PBE+D3(BJ) gives trigonal WSTe [P-3m1, trigonal] a ρ_calc of 9.246 g/cc, an average nearest-neighbor distance of 2.520 angstrom, a lattice constant a of 3.316 angstrom, a length of lattice vector c of 12.95 angstrom and an average distance from the W site to its 6 nearest neighbors of 2.568 angstrom.
PBEsol predicts that hexagonal Pt5Er [P6/mmm, hexagonal] (-2.4% [11-20] uniaxial strain) has a mean atomic volume of 17.5 Å³/atom.
EAM (force field) predicts that tetragonal Co3Pt3Fe2 [P4mm, tetragonal] has a lowest q = 0 optical phonon frequency ν_opt (minus sign if imaginary) of 94.37 1/cm.
vdW-DF-cx gives trigonal TiTa2Zr2Se10 [P3m1, trigonal] a theoretical bandgap energy of 0.00 eV.
PET-OMat-S (machine-learned potential) predicts that cubic Ge5C3 [P-43m, cubic] has a mean atomic volume of 14.7 Å³/atom.
r2SCAN gives orthorhombic MoW2O9 [Cmmm, orthorhombic] (remark: doubtful: it includes the strain energy of another functional's geometry) a ΔHf of -2.18 eV per atom.
Experimentally, ZrGeO4 (I41/a) has a highest zone-centre phonon of 802 cm⁻¹ (powder, Raman spectroscopy). rigid-ion Morse (force field) gives monoclinic zirconium germanate (ZrGeO4) [C2/m, monoclinic] (remark: doubtful: it relaxed to a cell whose proportions differ from the given one's by over 8%; without LO-TO splitting) a top zone-centre optical mode of 1005 1/cm.
PBE gives trigonal ZnHgS2 [P3m1, trigonal] a harmonic mean of the directional hole effective masses of 0.172 mₑ, an isotropic shear modulus μ (Hill approximation) of 21.59 GPa, a Young's modulus E in the Hill approximation of 57.52 GPa, an elastic constant C11 of 81.69 GPa and an elastic constant C12 of 42.77 GPa.
PBEsol predicts that hexagonal aluminum arsenide (AlAs) [P63mc, hexagonal] (lattice parameters set to AlP values) has an average nearest-neighbor distance of 2.367 angstrom and an average distance from the As site to its 4 nearest neighbors of 2.369 angstrom.
PET-MAD-S 1.6 (machine-learned potential) gives tetragonal ZnSr2N2 [I4/mmm, tetragonal] (biaxially strained by -1% in the (001) plane) a strain energy of 1.747 meV per atom and an average in-plane stress (tensile positive) of -1.509 GPa.
r2SCAN predicts that rhombohedral Ga3Cr2LiO8 [R3m, rhombohedral] has a magnetic moment per atom of 0.43 μB/atom.
LAK gives tetragonal TcWO6 [P4/mmm, tetragonal] (remark: doubtful: it includes the strain energy of another functional's geometry) a ΔHf of -1.94 eV per atom.
PBEsol gives GeSi2O6 [C222] (+3% biaxial strain in the (010) plane, other dimensions held) a theoretical bandgap energy of 4.13 eV.
PBE+D3(BJ) predicts that rhombohedral Bi2ScSbTe6 [R3m, rhombohedral] (biaxially strained by -1.2% in the (0001) plane) has a length of lattice vector c of 61.29 angstrom, a ρ_calc of 7.126 g/cc, an average nearest-neighbor distance of 2.999 angstrom, a d_min(Sb–first shell) of 2.972 angstrom, a longest center-to-vertex distance in the Sb coordination polyhedron of 3.168 angstrom and an ε⊥ (normal to the (0001) plane) of 1.127 %.
MACE-MPA-0 (machine-learned potential) predicts that monoclinic NbTaSc2O8 [P2, monoclinic] (50% unlike-species pairs, P2 ordering) has an energy per atom referenced to the P2-ordered phase with 75% unlike pairs of 43.16 meV per atom.
LDA gives monoclinic Mo3WSe8 [Pm, monoclinic] an electronic DOS in a window of about ±0.4 eV centered on the Fermi energy of 0.299 states/eV per atom.
Experimentally, unstrained PbTe (rocksalt, Fm-3m) has a smallest direct gap of 0.32 eV (300 K, direct). GW (G₀W₀@PBE) gives rock salt lead telluride [Fm-3m, cubic] (biaxially strained by -0.5% in the (110) plane) a theoretical minimum direct band gap of 1.139 eV.
r2SCAN gives BaCaPd4Sb4 [I4/mmm] a mean atomic volume of 24.5 Å³/atom.
In experiments on unstrained ZrO2 (tetragonal, P42/nmc), the highest zone-centre phonon is 648 cm⁻¹ (powder, Raman spectroscopy). PBE predicts that tetragonal zirconia (ZrO2) [P42/nmc, tetragonal] (biaxially strained by +2.4% in the (001) plane) (remark: without LO-TO splitting) has a top zone-centre optical mode of 609 1/cm.
r2SCAN predicts that monoclinic Si4GeSn3 [P2, monoclinic] (+1% [010] uniaxial strain) has a lattice constant a of 5.847 angstrom, a lattice constant b of 5.978 angstrom, a length of lattice vector c of 5.860 angstrom, a ρ_calc of 4.387 g/cc, an average nearest-neighbor distance of 2.490 angstrom and a d_min(Ge–first shell) of 2.470 angstrom.
When Bi2O3 (α, monoclinic, P21/c) is measured, the band gap is 2.85 eV. HSE06 gives Bi2O3 [Pn-3m] a theoretical bandgap energy of 0.00 eV.
PBEsol predicts that hexagonal Nb3Ta2N5 [P-6m2, hexagonal] (biaxially strained by +2.4% in the (0001) plane) has a mean atomic volume of 11.1 Å³/atom.
GW (G₀W₀@PBE) gives Hf3ZrO8 [P1] (+1.5% biaxial strain in the (001) plane) a theoretical minimum direct band gap of 5.897 eV.
PBEsol gives BaSb2O6 [P-31m] (-3.6% biaxial strain in the (11-20) plane, other dimensions held) a strain energy of 29.95 meV per atom and an average in-plane stress (tensile positive) of -8.771 GPa.